At the DFT-r2SCAN level, SnSi4Ge5 (space group Imm2, orthorhombic) shows an atomic volume of 22.7 A^3/atom.
According to HSE06+D3, La2GeCl2 (space group R-3m, rhombohedral) (under biaxial strain of +2.4% in the (0001) plane) has an atomic volume of 32.1 A^3/atom.
According to DFT-r2SCAN, CuRuMoW (space group Pmm2, orthorhombic) (at 7.5 gigapascals) has an atomic volume of 13.9 A^3/atom.
At the MACE-MPA-0 (machine-learned potential) level, In5BP5Sb (space group Pmm2, orthorhombic) shows an atomic volume of 25.1 A^3/atom.
According to rVV10, C2HCl5 (space group P2_1/c, monoclinic) has an atomic volume of 19.9 A^3/atom.
According to CHGNet 0.3.0+D3(BJ) (machine-learned potential), CaBr2 (calcium bromide) (space group Pnma, orthorhombic) (remark: doubtful: it relaxed to a cell whose proportions differ from the given one's by over 8%) has an atomic volume of 32.7 A^3/atom. In the lab, CaBr2 (Pnnm) shows a volume of 32.74 Å³/atom (diffraction).
According to SevenNet-0 (machine-learned potential), Co2AgS4 (space group Fd-3m) has an atomic volume of 16.7 A^3/atom.
At the SevenNet-l3i5+D3(BJ) (machine-learned potential) level, KAlTe2 (space group C2/c) shows an atomic volume of 34.5 A^3/atom.
At the PET-OMat-S (machine-learned potential) level, CoNb (space group Pnma, orthorhombic) shows an atomic volume of 14.3 A^3/atom.
At the rev-vdW-DF2 level, Ga6Al2Se5S3 (space group P3m1) (-1.5% biaxial strain in the (0001) plane) shows an atomic volume of 23.2 A^3/atom.
According to DFT-r2SCAN, Ga2InPAs2 (space group P3m1) (+1.5% biaxial strain in the (0001) plane) has an atomic volume of 24.3 A^3/atom.
According to DFT-r2SCAN, HfZrTi2Pd2 (space group I4/mmm) (I4/mmm order with 100% unlike pairs) has an atomic volume of 17.8 A^3/atom.
At the SCAN+rVV10 level, CO2 (carbon dioxide) (space group P4_2/mnm, tetragonal) (at 1.5 gigapascals) shows an atomic volume of 11.9 A^3/atom. In the lab, CO2 (Pa-3) at ambient pressure shows a volume of 14.82 Å³/atom (150 K, diffraction).
According to DFT (LDA), PtZr2S6 (space group P-31m, trigonal) has an atomic volume of 20.5 A^3/atom.
At the MACE-MPA-0 (machine-learned potential) level, L12 Ir3Ta shows an atomic volume of 15.1 A^3/atom. Experiment gives it a volume of 14.70 Å³/atom (diffraction).
According to DFT-PBEsol, MnPdCoFe3 (space group P3m1, trigonal) (at 20 gigapascals) has an atomic volume of 10.7 A^3/atom.
According to r²SCAN+rVV10, TiSnPb2O6 (space group Fm-3m, cubic) has an atomic volume of 12.7 A^3/atom.
According to BLYP, HNiOCl (space group Cm, monoclinic) (↑↑ spin arrangement) has an atomic volume of 14.2 A^3/atom.
At the DFT-PBEsol level, SbNi2GaO6 (space group R3, rhombohedral) shows an atomic volume of 10.2 A^3/atom.
At the MACE-MPA-0 (machine-learned potential) level, W4MgCaO10 (space group Amm2, orthorhombic) shows an atomic volume of 14.0 A^3/atom.
At the DFT-PBEsol level, Zn2Pb2SrBaN4 (space group Amm2, orthorhombic) shows an atomic volume of 19.2 A^3/atom.
According to SevenNet-0+D3(BJ) (machine-learned potential), AlSeF (space group C2/m) has an atomic volume of 19.3 A^3/atom.
At the PBE0 level, AlTlMgTe4 (space group I-4, tetragonal) shows an atomic volume of 34.3 A^3/atom.
At the MACE-MPA-0 (machine-learned potential) level, AlGa2In4As7 (space group C2, monoclinic) (under biaxial strain of +0.8% in the (001) plane) shows an atomic volume of 27.2 A^3/atom.